Simulation summary

ReVGe2As2 (P21/m) by DFT (r2SCAN) → total magnetic moment per atom 0.00 μB per atom
KLaRe2O6 (Pmma) by DFT (r2SCAN) → total magnetic moment per atom 0.00 μB per atom
HfBa2GeO6 (Fm-3m) by DFT (r2SCAN) → V/N 13.1 A^3/atom
OsAlPb2O6 (R-3) by DFT (r2SCAN) → total magnetic moment per atom 0.00 μB per atom
FeAgF4 (R-3) by DFT (r2SCAN) → density 4.74 g/cc, cohesion energy 3.96 eV per atom
FeAu3Al6 (P3m1) by DFT (r2SCAN) → formation enthalpy -0.34 eV per atom
1T'''-MoS2 (P31m) by r²SCAN+D4 (remark: without LO-TO splitting) → top zone-centre optical mode 476 1/cm; vs experiment: MoS2 (P63/mmc): highest zone-centre phonon 470 cm⁻¹ (300 K, infrared reflectivity)
Rb2AgFeCl6 (I4/mmm) by r²SCAN+U+rVV10 → V/N 25.5 A^3/atom